The (110) face of orthorhombic Sc<sub>3</sub>ZnN (Cmcm) (12.5-Å-thick slab) was studied in r²SCAN, where its DOS near E<sub>F</sub> (about ±0.2 eV) equals 0.827 states/eV per atom.
The (11-20) surface of Sr2YS3 (P-3m1) (8.1 Å film) was studied in HSE06, where its DOS near E<sub>F</sub> (about ±0.2 eV) equals 0.306 states/eV per atom.
The (110) face of tetragonal Au<sub>2</sub>AgZn (P4/mmm) (4.2-Å-thick slab) was studied in HSE06 (remark: doubtful), where its DOS near E<sub>F</sub> (about ±0.2 eV) equals 0.196 states/eV per atom.
tetragonal Y<sub>5</sub>RhPd<sub>4</sub> (P4/mmm) was studied in TM, where its DOS near E<sub>F</sub> (about ±0.2 eV) equals 0.607 states/eV per atom.
Within PBEsol, the (10-10) surface of Ru2Ir (P-3m1) (7.0 Å film) is found to have a DOS near E<sub>F</sub> (about ±0.2 eV) of 1.258 states/eV per atom.
The (001) surface of TiAl12 (Im-3) (3.8 Å film) was studied in MS1, where its DOS near E<sub>F</sub> (about ±0.2 eV) equals 0.584 states/eV per atom.
The (100) face of tetragonal EuPdGe<sub>3</sub> (I4mm) (8.9-Å-thick slab) was studied in HSE06, where its DOS near E<sub>F</sub> (about ±0.2 eV) equals 0.317 states/eV per atom and its largest on-site spin moment equals 6.954 μB.
cubic Fe<sub>3</sub>Ge (Fm-3m) was studied in BEEF-vdW, where its DOS near E<sub>F</sub> (about ±0.2 eV) equals 0.778 states/eV per atom, its mean Fermi speed equals 2.908 10⁵ m/s, its spin polarization near the Fermi level equals -22.95 % and its largest on-site spin moment equals 2.539 μB. Experimentally, Fe3Ge (Pm-3m) has an ordered moment of 2.2 μB (for Fe, by magnetisation measurements).